According to DFT-r2SCAN, a (10-3)-oriented Ti6BN3 surface (P2_1/m) has a vacuum work function of 3.85 eV. At the DFT-HSE06 level, HgTe (Pnnm) shows a calculated direct band gap of 0.91 eV and a calculated band gap in the presence of spin-orbit coupling of 0.57 eV. As measured, HgTe (F-43m) has a band gap of 0 eV (a semimetal, at an unstated temperature). As measured, HgTe (phase not stated) has a band gap of 0.0 eV (zero-gap material). At the DFT-PBEsol level, a (10-11)-oriented Ir3Hf5B surface (P6_3/mcm) shows a surface energy γ of 2.14 J m-2. At the DFT-r2SCAN level, RhSn10Ge4AsO32 (Fmmm) shows a net magnetization of 0.00 μ_B/atom. According to DFT-r2SCAN, a (0001)-oriented Nb4Ti13O4N15 surface (P-3m1) has a surface energy γ of 0.04 J m-2. According to r2SCAN+U, scaled to measurement, Ca2SrF6 (P-3m1) (ion: Mn2+) has an E_em(Mn²⁺) from r²SCAN+U of 2.47 eV. According to DFT-PBEsol, a (001)-oriented SnGaScSrBaO3 surface (P4/nmm) has a surface energy γ of 0.60 J m-2. According to DFT-HSE06, Ca2Sr3As2Te2 (R-3m) has a calculated E_g of 2.26 eV. At the r2SCAN+U+rVV10 level, SrCaCuO2I2 (I4mm) shows a calculated E_g of 1.08 eV. According to DFT-HSE06, PtBa3O4 (P-1) has a calculated direct band gap of 2.02 eV and a calculated band gap in the presence of spin-orbit coupling of 1.88 eV. At the DFT-r2SCAN level, Dy2Ru2GaSi3 (Amm2) shows a formation energy per atom of -0.89 eV/atom. According to DFT-HSE06, CsCuHfTeS2 (Cmcm) has a calculated direct band gap of 0.47 eV. According to DFT-r2SCAN, a (011)-oriented ordered Hf0.5Ti0.5O2 surface (P2/c) (remark: perhaps lowered by a distortion) has a surface energy γ of 1.58 J m-2. According to HSEsol, Zn8Mg3TlTe12 (P1) has a calculated E_g of 0.79 eV. According to DFT-r2SCAN, a (010)-oriented HfScLaCaO6 surface (Pc) has a VBM depth below vacuum of 6.31 eV. According to DFT-r2SCAN, a (011)-oriented InYBa2O5 surface (Ima2) (remark: may be polar) has a surface energy γ of 1.01 J m-2. At the DFT-r2SCAN level, Pb3La2Sr3 (P6_3/mcm) shows a mean atomic volume of 38.1 A^3/atom. According to RPBE, a (001)-oriented Bi2K6O surface (Amm2) (remark: relaxed again to a c axis 9% longer than its try's) has a H adsorption energy (RPBE) of 0.09 eV. At the r2SCAN+rVV10 level, Sn3HgSbAs (P2_1/m) shows a mean atomic volume of 26.4 A^3/atom. According to DFT-r2SCAN, ReOs3Ir3 (Pbcm) has a mean atomic volume of 14.1 A^3/atom. At the r2SCAN+rVV10 level, Hg5In2S8 (I-4m2) shows a density of 6.51 g/cm3, an energy relative to competing phases of 52 meV per atom and an energy of cohesion of 2.62 eV/atom. At the G0W0@r2SCAN level, hexagonal Al4SiC4 (start: r²SCAN) shows a minimum direct G0W0 band gap (r2SCAN starting point) of 2.91 eV and a smallest vertical gap minus band gap by single-shot GW on r2SCAN orbitals of 0.71 eV. In experiments on it, the smallest direct gap is 3.2 eV (hexagonal wurtzite-type Al4SiC4, phase modulated spectroscopic ellipsometry). According to DFT-r2SCAN, ReTlO4 (I4_1/amd) has a density of 6.02 g/cm3, an energy relative to competing phases of 32 meV per atom and an energy of cohesion of 5.13 eV/atom. Experimentally, ReTlO4 (phase not stated) has a density of 6.89 g/cm³. At the r2SCAN+rVV10 level, the (01-11) surface of Ac2O3 (P-3m1) shows a surface energy γ of 0.88 J m-2. At the DFT-r2SCAN level, the (111) surface of Gd3In5 (Cmcm) shows a surface energy γ of 0.90 J m-2. At the derived from HSE06, and from the study of doping limits (r2SCAN, against HSE06's band edges) level, GaZn2AgS4 (I-42m) shows an energy difference between the n-type and p-type doping limits of 1.28 eV. At the DFT-r2SCAN level, a (0001)-oriented Ta5Zr12C16O2 surface (P-3m1) (slab: large) shows an E_ads(F) from r2SCAN of 0.82 eV. According to DFT-r2SCAN, a (10-14)-oriented Ti4Ni7MgO16 surface (R-3m) (remark: may be polar) has a surface energy γ of 2.08 J m-2. According to DFT-r2SCAN, monoclinic Lu2O3 (C2/m) has a net magnetization of 0.00 μ_B/atom. According to DFT-r2SCAN, ordered Ga0.5Al0.5P (P-4m2) has a bulk elastic modulus of 89 GPa. According to DFT-r2SCAN, Mg2WMoN4 (Pm) has a shear modulus G of 145 GPa and a Young's modulus E of 362 GPa. According to DFT-r2SCAN, a (001)-oriented V13S16 surface (P-1) has a VBM depth below vacuum of 5.20 eV.